rock-salt LuTe (Fm-3m) | revPBE | mean atomic volume: 28 Å^3/atom [expt.: volume = 26.48 Å³/atom (diffraction)]